DFT results

Pm2Zr2O7 (space group Fd-3m) (ion: Cu, by: interstitial, directions: 1) was studied in a search for hops corrected in HSE06 (with a learned potential, which alone relaxed some or all structures), where its HSE06 migration barrier of interstitial Cu along the lowest-energy path equals 1.48 eV.
MgGa2GeN4 (space group P-42m) was studied in DFT (r2SCAN), where its net spin moment equals 0.00 Bohr magnetons per atom.
Co$_{3}$B$_{4}$ (space group Immm, orthorhombic) was studied in DFT (r2SCAN), where its net spin moment equals 0.09 Bohr magnetons per atom.
Ac$_{2}$MgHfS$_{6}$ (space group P2$_{1}$/c, monoclinic) was studied in r²SCAN+rVV10, where its theoretical band gap E$_{g}$ equals 2.45 eV.
Within DFT (r2SCAN), CuZn$_{10}$Ga$_{3}$Al$_{4}$V$_{6}$N$_{24}$ (space group P1, triclinic) is found to have an E$_{form}$ of -0.76 eV per atom.
Within DFT (r2SCAN), the (01$\bar{1}$1) face of La$_{3}$Zn$_{3}$Ge$_{2}$SbO$_{14}$ (space group P321, trigonal) (remark: may be polar) is found to have a specific surface energy of 1.24 J m⁻².
Within r²SCAN+U, Ca8Cr7NbO32 (space group I222) is found to have an E$_{form}$ of -2.48 eV per atom.
Within DFT (r2SCAN), calcite-type AlBO$_{3}$ is found to have a modulus of rigidity of 153 GPa and an elastic modulus of 375 GPa.
Ni$_{7}$Si$_{16}$H (space group R3m, rhombohedral) (spin polarization neglected) was studied in DFT (r2SCAN), where its density equals 4.60 g/cc, its energy of cohesion equals 4.77 eV per atom and its total DOS at the Fermi energy equals 0.269 per eV per atom.
Within r²SCAN+U, Ti3Re2O10 (space group P42/mnm) is found to have a net spin moment of 0.00 Bohr magnetons per atom.
Pt$_{5}$Si$_{4}$ (space group P2$_{1}$/m, monoclinic) was studied in DFT (LDA), where its density equals 13.52 g/cc, its energy above the convex hull of competing phases equals 21 meV atom⁻¹ and its total DOS at the Fermi energy equals 0.26 per eV per atom.
Cu2S (space group P43212) was studied in hybrid DFT (HSE06), where its theoretical band gap E$_{g}$ equals 1.75 eV. In experiments on Cu2S (chalcocite, P21/c), the band gap is 1.2 eV (direct).
A substitutional Ni impurity at the Cu site in Cu$_{3}$PS$_{4}$ (space group Pmn2$_{1}$, orthorhombic) was studied in r²SCAN, against HSE06's band edges, where its donor ionisation energy (E$_{C}$ − E$_{D}$) equals 1.63 eV, its distance of the deepest charge transition level from the closer band edge equals 0.72 eV, its E$_{A}$ − E$_{V}$ equals 1.52 eV, its classical carrier capture barrier ΔE$_{b}$ equals 3.01 eV and its acceptor PL peak energy equals 1.37 eV.
MgRhIn$_{2}$ (space group Fm$\bar{3}$m, cubic) was studied in r²SCAN+rVV10, where its V/N equals 18.0 Å³ per atom.
BaCuGe (space group P6$_{3}$/mmc, hexagonal) was studied in DFT (r2SCAN), where its net spin moment equals 0.00 Bohr magnetons per atom.
Ba$_{2}$CoSbO$_{6}$ (space group P$\bar{6}$m2, hexagonal) was studied in r²SCAN+U, where its V/N equals 13.7 Å³ per atom.
The (101) face of Y$_{2}$NiHfO$_{6}$ (space group P2$_{1}$/c, monoclinic) was studied in r²SCAN+U, where its specific surface energy equals 1.53 J m⁻².
The (001) face of LiTi$_{3}$O$_{4}$ (space group Amm2, orthorhombic) (slab: large) was studied in DFT (r2SCAN), where its E$_{ads}$(H) from r2SCAN equals -0.48 eV.
Ba$_{3}$CaMg$_{2}$Sn$_{3}$ (space group P4/nmm, tetragonal) was studied in DFT (r2SCAN), where its theoretical band gap E$_{g}$ equals 0.00 eV.
Within hybrid DFT (HSE06), Zn$_{6}$Ti$_{13}$O$_{32}$ (space group R3, rhombohedral) is found to have an energy above the convex hull of competing phases of 30 meV atom⁻¹.
β-MnS (space group F$\bar{4}$3m, cubic) was studied in hybrid DFT (HSE06), where its net spin moment equals 0.00 Bohr magnetons per atom.
Within DFT-PBEsol, delafossite CuAlO$_{2}$ (space group R$\bar{3}$m, rhombohedral) is found to have a net spin moment of 0.00 Bohr magnetons per atom.
Within DFT (LDA), TaPd$_{3}$ (space group P6$_{3}$/mmc, hexagonal) is found to have an E$_{form}$ of -0.51 eV per atom. As measured, TaPd3 (I4/mmm) has a formation enthalpy of -144.4 kJ/mol, or -0.3742 eV/atom (direct synthesis calorimetry at 1473 K).
CaBiZnVO$_{6}$ (space group Pnma, orthorhombic) was studied in DFT (r2SCAN), where its V/N equals 14.3 Å³ per atom.